DFT results

gallium yttrium scandium nitride (GaY2ScN4) (Cm) by r2SCAN => ΔHf -1.5 eV atom⁻¹
intermetallic TaV4Mo3 (P4/mmm) by PBEsol => room-temperature resistivity 11 uOhm cm
intermetallic AuZn4 (I4/mmm) by PBEsol => volume per atom 15 A^3/atom
Zn2SnSiAs4 (I-42m), biaxial ε∥ = -1.6%, (001) plane by PET-OMAD-S (machine-learned potential) (remark: without LO-TO splitting) => highest phonon wavenumber at q = 0 (without LO–TO splitting) 407 cm⁻¹
cesium lithium zinc selenide (CsLiZnSe2) (I-4m2) by LDA => bulk elastic modulus 35 GPa
barium azide (BaN6) (Fddd) by optB88-vdW (remark: doubtful: it includes the strain energy of another functional's geometry) => ΔHf -0.3 eV atom⁻¹; vs experiment: BaN6 (P21/m): formation enthalpy = -5.3 kcal/mol
Ru2Ni (I4/mmm) by HISS => elastic constant C13 237.2 GPa, elastic constant C33 366.4 GPa, elastic constant C44 200.6 GPa, Poisson's ratio (Hill) 0.289, longitudinal wave speed cL in a polycrystal 6.426 km s⁻¹, transverse elastic wave velocity in the polycrystal 3.498 km s⁻¹
intermetallic Ta8Pd (I4/mmm) by OFR2 => DOS near EF (about ±0.2 eV) 0.740 states/eV per atom
intermetallic Ti3IrRh2 (P4/mmm) by vdW-DF-cx => DOS near EF (about ±0.2 eV) 1.129 states/eV per atom
Sc4Cu3 (R-3m) by PBEsol (remark: without LO-TO splitting) => highest phonon wavenumber at q = 0 (without LO–TO splitting) 240 cm⁻¹
L1₂-ordered Pt3Ag, under uniaxial strain of +1.6% in the [001] direction, other dimensions fixed by EAM (force field) => frequency of the lowest Γ-point optical mode (negative values denote imaginary frequencies) 91.14 cm⁻¹
NiPt5Cu4Ga2 (C2/m), at 4 GPa by r2SCAN => volume per atom 13 A^3/atom
GaAl3PN3 (Pm) by PBEsol => DOS near EF (about ±0.2 eV) 0.068 states/eV per atom, Voigt–Reuss–Hill shear modulus 83.66 GPa, E_VRH 212.2 GPa, Poisson's ratio (Hill) 0.268, Vickers hardness predicted by an empirical model 12.63 GPa, longitudinal wave speed cL in a polycrystal 8.457 km s⁻¹
InAl2P2As (P3m1) by PET-MAD-S 1.6 (machine-learned potential) => ΔHf -0.5 eV atom⁻¹
A15 iron (Pm-3n) by r2SCAN => volume per atom 12 A^3/atom; vs experiment: Fe (Im-3m): volume = 11.84 Å³/atom (diffraction)
gold cadmium tin sulfide (Au2CdSnS4) (I-42m) by PBEsol (remark: without LO-TO splitting) => highest phonon wavenumber at q = 0 (without LO–TO splitting) 308 cm⁻¹
intermetallic InAuNiSn (P3m1), biaxial ε∥ = -0.75%, (11-20) plane by HSE06 => volume per atom 19 A^3/atom
Sr2ZnCdO2S2 (Cm) by r2SCAN => ρ 4.474 g/cm^3, mean nearest-neighbour (NN) spacing 2.220 Å, a 13.85 Å, lattice parameter b 3.976 Å, lattice parameter c 6.058 Å, cell angle beta (conventional cell) 91.56 deg
Al5PAs3Sb (Imm2) by PET-MAD-S 1.6+D3(BJ) (machine-learned potential) => bulk elastic modulus 68 GPa
intermetallic TaNb5Ru2 (I4/mmm) by PBEsol => volume per atom 16 A^3/atom
indium aluminum gallium oxide (In4Al3GaO12) (P-1) by B3LYP => calculated electronic band gap 4.1 eV
chalcopyrite CuBS2, under uniaxial strain of +0.5% in the [110] direction by EV93 => calculated electronic band gap 1.9 eV; vs experiment: unstrained CuBS2 (I-42d): band gap = 3.61 eV (powder, UV-Vis diffuse reflectance)
Cs2Rb2BeAsP (R3m), (0001) in-plane biaxial strain of +2.25%, no out-of-plane cell relaxation by r²SCAN+D3(BJ)-ATM (remark: doubtful) => static εr 9
barium copper aluminum sulfide (BaCu2AlS4) (I-42m) by r2SCAN => ΔHf -1.1 eV atom⁻¹
PdAuZn (I4mm) by r2SCAN => ΔHf -0.4 eV atom⁻¹
intermetallic Nb6W (C2/m) by HSE06 => volume per atom 17 A^3/atom
In4Cu4BiSb3 (P-43m) by MACE-MPA-0 (machine-learned potential) => volume per atom 24 A^3/atom
WRu3AlGa (I4/mmm) by optB88-vdW (remark: doubtful: it includes the strain energy of another functional's geometry) => ΔHf -0.3 eV atom⁻¹
BiTeF (P63mc), +2% biaxial strain in the (0001) plane, other dimensions held by PBEsol => strain energy 6.280 meV/atom, mean in-plane stress σ∥ (positive = tensile) 1.804 GPa
intermetallic Ni2Al (Cmc21), P = 2.5 GPa by EAM (force field) => volume per atom 11 A^3/atom
silicon phosphide (SiP) (R3m) by r²SCAN+rVV10 => calculated lowest direct bandgap 2.206 eV; vs experiment: SiP (Cmc21): band gap = 1.71 eV
intermetallic Ta2CoRu5 (I4/mmm), P = 6 GPa by r²SCAN+SOC => volume per atom 14 A^3/atom